{"compound": "LiIrAl2", "space_group": "Fm-3m", "system": "(221) surface", "method": "r²SCAN", "electron work function [eV]": 3.88}
{"compound": "Ti6AuSn(110) slab", "space_group": "Pm-3", "method": "r²SCAN", "electron work function [eV]": 3.80}
{"compound": "tetragonal Mo2B", "space_group": "I4/mcm", "system": "(103) surface", "method": "r²SCAN", "electron work function [eV]": 4.36}
{"compound": "MnSiB(001) slab", "space_group": "P21/m", "method": "r²SCAN", "electron work function [eV]": 4.47}
{"compound": "ThPd(210) slab", "space_group": "Pnma", "method": "r²SCAN", "electron work function [eV]": 3.29}
{"compound": "Pd(100) slab", "method": "r²SCAN", "electron work function [eV]": 5.05, "observed": "work function 5.65 eV ((100) face)"}
{"compound": "Ru4Ir3(10-11) slab", "space_group": "R-3m", "method": "r²SCAN", "electron work function [eV]": 5.01}
{"compound": "Fe5Zn4(411) slab", "space_group": "I4/mmm", "method": "r²SCAN", "electron work function [eV]": 4.52}
{"compound": "Pd2B(120) slab", "space_group": "Pnnm", "method": "r²SCAN", "electron work function [eV]": 5.01}
{"compound": "Ge5Se7(101) slab", "space_group": "C2/m", "method": "r²SCAN+rVV10", "electron work function [eV]": 5.22}
{"compound": "Mn2Si(001) slab", "space_group": "I4/mmm", "method": "r²SCAN", "electron work function [eV]": 4.76}
{"compound": "Sc2CdGe2(221) slab", "space_group": "P4/mbm", "method": "r²SCAN", "electron work function [eV]": 4.02}